First-principles data

Task: estimate the r2SCAN result for the uranium rhenium oxide URe3O12 (Im-3m) (remark: doubtful: the cell and its end members may not have kept one structure).
Answer: energy of mixing from UO3 and ReO3 in the Pm-3m structure 125.4 meV/atom

Task: estimate the r2SCAN result for a (110) film of Sc4Ru3Si (about 9 Å thick (on the ordered crystal's own axes), with Ir for the outermost Ru).
Answer: work function 4.26 eV

Q: What does r²SCAN+rVV10 give for Se(O) (site 1 of 3) in n = 2 Ruddlesden–Popper O7Sr3Ti2 (1 in 28)?
A: The substitution energy is 5.66 eV.

Experimentally, bulk AlAu2Sc (Fm-3m) has a band gap of 0 eV (a metal, no gap).
Task: estimate the r2SCAN result for the (110) face of Heusler AlAu2Sc (11.5 Å film).
Answer: calculated band gap 0.00 eV

Task: estimate the DSH result for InGa3Te2Se2 (R3m).
Answer: calculated widest gap near the Fermi level 1.169 eV and calculated gap between filled and empty levels 1.169 eV

Q: What does vdW-DF-cx give for neutral Zn(Sn) in cadmium zinc tin oxide CdZn3Sn2O8 (R-3m) (28-atom cell) (remark: doubtful: a missing or small moment may come from starting with too little spin, or none)?
A: The net spin moment of the cell is 0.000 μB and the largest spin moment on one atom is 0.000 μB.

Q: What does PBEsol give for the (101) face of thallium indium fluoride TlInF3 (I4/mmm) (12.7 Å film) (remark: doubtful)?
A: The work function is 4.43 eV.

Task: estimate the HSE06 result for the (110) face of intermetallic MgSc3Fe2 (P4/mmm) (8.8 Å film) (remark: doubtful: it includes the strain energy of another functional's geometry).
Answer: surface energy 0.43 J/m²

Task: estimate the PBEsol result for intermetallic MgSc2Sn (P4/mmm).
Answer: density of states within about 0.4 eV of the Fermi level 0.955 states/eV per atom

Task: estimate the MACE-MPA-0 (machine-learned potential) result for a neutral Ti vacancy (site 2 of 3) in NbTi3O8 (Pmm2) (24-atom cell, from the pure elements).
Answer: formation energy 9.74 eV

Task: estimate the mBEEF result for the (11-20) face of cesium rubidium yttrium selenide CsRbY2Se4 (P-6m2) (6.3 Å film).
Answer: ionization potential 4.27 eV

Task: estimate the r²SCAN+SOC result for neutral Vac(Ca) in intermetallic Ca2RhIn3 (P63/mmc) (36-atom cell, from the pure elements) (remark: doubtful: it includes the strain energy of another functional's geometry).
Answer: formation energy 2.20 eV